1. Fe2BO4 (space group Fd-3m): GGA-PBE volume per atom 8.7 Å^3/atom; vs experiment: Fe2BO4 (P21/c): volume = 9.83 Å³/atom (diffraction)